DFT results

Calculations on a Se vacancy in SiAs4Se8 (space group F-43m) (site 16e at 0.62 0.62 0.62) with r2SCAN+rVV10 with HSE06 band edges (remark: further charges may be stable) yield a zero-phonon line energy E_ZPL for capture of a hole by the defect with charge +1 of 0.54 eV, a dFC (hole capture, initial charge state +1) of 0.66 eV, an average vibrational quantum for hole capture by a center of charge +1 of 13 meV, a S (Huang–Rhys, lower bound) for h⁺ capture at q = +1 of 49.5 and a classical hole capture barrier from the configuration coordinate diagram (initial charge +1) of 0.01 eV.

Calculations on an isolated Ta solute atom in tetragonal Mo5Si3 with r2SCAN (remark: it replaces Mo; with a chemical potential of -0.31 eV for the replaced atom) yield an impurity solution energy relative to its pure element of -0.81 eV.

Calculations on N vacancy in C2H10N2O6P2Zn2 (space group P21/c) with r2SCAN+rVV10 with HSE06 band edges yield a (1+/1-) defect level above the top of the valence band of 3.67 eV and a (1+/1-) defect level below the bottom of the conduction band of 3.42 eV.

Calculations on Al on Hf's site next to W on Hf's site in HfZrO4 (space group Pc) (an ordered alloy) with PBE0 yield a (2+/1+) defect level above the top of the valence band of 1.14 eV, a (1+/0) defect level above the top of the valence band of 3.73 eV, a (0/1-) defect level above the top of the valence band of 4.24 eV and a (1-/2-) defect level above the top of the valence band of 5.09 eV.

With r2SCAN+rVV10 with HSE06 band edges, we obtain for P substituting for Si in AgGaSiSe4 (space group I-4) a (1+/0) defect level above the top of the valence band of 1.58 eV, a (1+/0) defect level below the bottom of the conduction band of 1.06 eV, a (0/1-) defect level above the top of the valence band of 1.78 eV and a (0/1-) defect level below the bottom of the conduction band of 0.86 eV.

With r2SCAN+rVV10 with HSE06 band edges, we obtain for N on Se's site in Cd2TeSe (space group P-4m2) a (0/1-) defect level above the top of the valence band of 0.06 eV and a (0/1-) defect level below the bottom of the conduction band of 1.29 eV.

Calculations on the (100) inverse trirutile V2WO6 surface (terminated by 3 O over V2W, from the bulk band edges) with r2SCAN+U yield an E_vac − E_CBM of 5.37 eV.

Calculations on a neutral Sb vacancy in stibnite (Sb2S3) (site 4c at 0.03 0.25 0.17, Sb-rich) with r2SCAN+rVV10 yield a formation enthalpy of 2.38 eV.

Calculations on a neutral Cu vacancy in tetragonal Ba2YCu3O6 (site 2h at 0.5 0.5 0.14, Cu-rich) with r2SCAN yield a formation enthalpy of 1.39 eV.

With HSE06, we obtain for a random alloy of Cu2ZnSiSe1.5S2.5 (space group Pmn21) a theoretical bandgap of 2.27 eV.

With r2SCAN, we obtain for the (101) surface of ZnGeN2 (space group I-42d) (ending in half a plane of N over Zn) a surface energy of 2.77 J m-2.

With r2SCAN+U, we obtain for the (010) Mg(VO)2(PO4)2 surface (space group P21/c) (terminated by half a layer of O over V) a local moment on the vanadium atoms nearest the surface of 0.69 μ_B.

With r2SCAN, we obtain for the (010) surface of La2Mg4RhIr (space group Amm2) (ending in La2Mg4RhIr over La2Mg4RhIr) a surface energy of 0.97 J m-2.

With r2SCAN with HSE06 band edges, we obtain for a Ti vacancy in Fe2TiSi (space group Fm-3m) (in the growth that favours it most) an E_f(q = -4, EF = E_VBM) of 6.49 eV.

Calculations on F on O's site in K7BaY2B15O30 (space group R32) (site 18f at 0.04 0.15 0.63) with HSE06 yield a (1+/0) defect level above the top of the valence band of 5.23 eV, a (1+/0) defect level below the bottom of the conduction band of 0.94 eV, a (0/1-) defect level above the top of the valence band of 5.58 eV and a (0/1-) defect level below the bottom of the conduction band of 0.60 eV.

Calculations on MoO3 (space group Cmcm) with r2SCAN+rVV10 yield a formation energy of -2.05 eV atom⁻¹. When MoO3 (Pnma) is measured, the formation enthalpy is -745.3 kJ/mol (298 K, Kubaschewski thermochemical tables).